First-principles data

At the HSE06 level, InScZnO4 (No. 160) (-1.5% [1-100] uniaxial strain) shows a calculated smallest direct gap of 3.465 eV.

At the AM05 level, YIn2GaO6 (No. 146) (constrained to the ScIn2GaO6 lattice) shows a calculated smallest direct gap of 2.536 eV.

At the rSCAN level, ScBN2 (No. 156) (constrained to the AlBN2 lattice) shows a calculated smallest direct gap of 2.083 eV.

At the rSCAN level, In2GaAl2Sb5 (No. 8) ((001) plane strained biaxially by -4.5%, remaining dimensions unchanged) shows a calculated smallest direct gap of 1.166 eV.

At the PBEsol level, Be2TeS (No. 115) shows a calculated smallest direct gap of 1.520 eV.

At the rev-vdW-DF2 level, InB2N3 (No. 12) (remark: doubtful: the gap is so narrow that the bands may be crossed or inverted) shows a calculated smallest direct gap of 0.132 eV.

According to PBE, NaMgBO3 (No. 15) (-1% [100] uniaxial strain) has a calculated smallest direct gap of 3.654 eV.

At the PBE0 level, Cu2O (No. 224) (+1% (111) biaxial strain) shows a calculated smallest direct gap of 2.712 eV. Measurements on unstrained Cu2O (cubic, Pn-3m) find a band gap of 2.17 eV (298 K).

According to HSE06, Mg2TiO4 (No. 227) (constrained to the Mg2SiO4 lattice) has a calculated smallest direct gap of 6.633 eV.

According to PBEsol, defect chalcopyrite HgAl2Se4 (-1.5% (110) biaxial strain) has a calculated smallest direct gap of 1.400 eV.

According to HSE06@PBE, Pb2ZrSnO6 (P4mm) (+1% biaxial strain in the (110) plane) has a calculated smallest direct gap of 3.749 eV.

According to PBE0, orthorhombic GeS ((100) plane strained biaxially by +3%, remaining dimensions unchanged) has a calculated smallest direct gap of 2.941 eV. Experimentally, unstrained GeS (Pnma) has a smallest direct gap of 1.6 eV (single crystal, room-temperature absorption).

According to PBE0@PBE, AuAg2Cl3 (No. 63) has a calculated smallest direct gap of 2.246 eV.

According to GW (G₀W₀@PBE), Zn3CdF8 (No. 221) has a calculated smallest direct gap of 5.692 eV.

According to HSE06@PBE, Zn4SnSiO8 (No. 82) (constrained to the Zn4GeSiO8 lattice) has a calculated smallest direct gap of 3.832 eV.

According to GW (G₀W₀@PBE), TiNiSi (F-43m) has a calculated smallest direct gap of 2.174 eV.